Computed values

(11-20)-oriented LiAuC<sub>2</sub> surface [#187], 13.1 Å thick / HISS+SOC / electron affinity 4.70 eV
Ga2O3 [Pbcn], (100) surface, 7.4 Å film / HSE06 / electron affinity 3.29 eV; vs experiment: Ga2O3 (C2/m): electron affinity 4 eV (single crystal, (100) face, photoemission spectroscopy)
Ge<sub>2</sub>Sb<sub>4</sub>STe<sub>7</sub> [#6], 2D sheet, 1-layer slab / PBEsol (remark: doubtful) / electron affinity 4.84 eV
(010)-oriented alpha-Cu<sub>2</sub>V<sub>2</sub>O<sub>7</sub> surface, 10.2 Å thick / HSE06 (remark: not the ground state) / electron affinity 5.23 eV
(010)-oriented Ag<sub>2</sub>CdSiSeTe<sub>3</sub> surface [#8], 17.5 Å thick / HISS+SOC / electron affinity 4.22 eV
(100)-oriented Sn<sub>3</sub>O<sub>4</sub> surface [#55], 10.9 Å thick / HSE06 / electron affinity 4.05 eV
CaMnF6 [C2/m], (010) surface, 14.3 Å film / r2SCAN+rVV10 / electron affinity 5.96 eV
KNa2P, (110) film, about 8 Å thick (on the ordered crystal's own axes) / r2SCAN / electron affinity 2.65 eV
Nb3AsP2 [Fdd2], (100) surface, 3.6 Å film / r2SCAN / electron affinity 4.31 eV
Cd<sub>4</sub>ZnS<sub>5</sub>, film with its surfaces parallel to the (010) planes, around 10 Å thick, {110} surface in the parent cubic setting, substitutional Te on the outermost S sites / PBEsol / electron affinity 3.96 eV
(11-20)-oriented CsCaSbBr<sub>6</sub> surface [#149], 11.0 Å thick / HISS / electron affinity 3.55 eV
(100)-oriented K<sub>2</sub>LiScCl<sub>6</sub> surface [#87], 13.8 Å thick / MS0 / electron affinity 3.19 eV
ThOI<sub>2</sub> [#160], 2D sheet, 2 ML / TASK / electron affinity 3.59 eV
(001)-oriented Hf<sub>2</sub>TiO<sub>6</sub> surface [#136], 14.0 Å thick / r2SCAN+D3(BJ) / electron affinity 1.89 eV
Ge<sub>2</sub>Bi<sub>2</sub>S<sub>5</sub> [#164], 2D sheet, 2 ML / LDA / electron affinity 5.36 eV
(100)-oriented CaHOF surface [#31], 8.8 Å thick / HSE06 / electron affinity 1.06 eV
Sn<sub>3</sub>S<sub>2</sub>Se<sub>4</sub>, Se<sub>Sn</sub>[0] defect (next to 4 S and 2 Se) in a sheet, 27-atom simulation cell / PBEsol / electron affinity 5.09 eV
(010)-oriented Sr<sub>2</sub>ScSbO<sub>6</sub> surface [#14], 11.4 Å thick / MS1 / electron affinity 3.24 eV
(001)-oriented Pb<sub>3</sub>S<sub>2</sub>I<sub>2</sub> surface [#12], 16.2 Å thick / r2SCAN / electron affinity 3.75 eV
(101)-oriented ScCuOS surface [#129], 9.9 Å thick / HSE06 / electron affinity 2.84 eV
(010)-oriented BiIn<sub>2</sub>GaS<sub>6</sub> surface [#11], 7.6 Å thick / HISS+SOC / electron affinity 4.41 eV
PbSnTe2 [Amm2], sheet, 1 layer / r2SCAN+rVV10 (remark: doubtful) / electron affinity 3.06 eV
SiSn [Pnnm], (001) surface, 10.6 Å film, hydrogen-capped / HSE06 / electron affinity 3.25 eV
(100)-oriented CdS surface [#136], 10.6 Å thick / HISS / electron affinity 3.96 eV; vs experiment: CdS (P63mc): electron affinity 4.8 eV (single crystal, photoemission)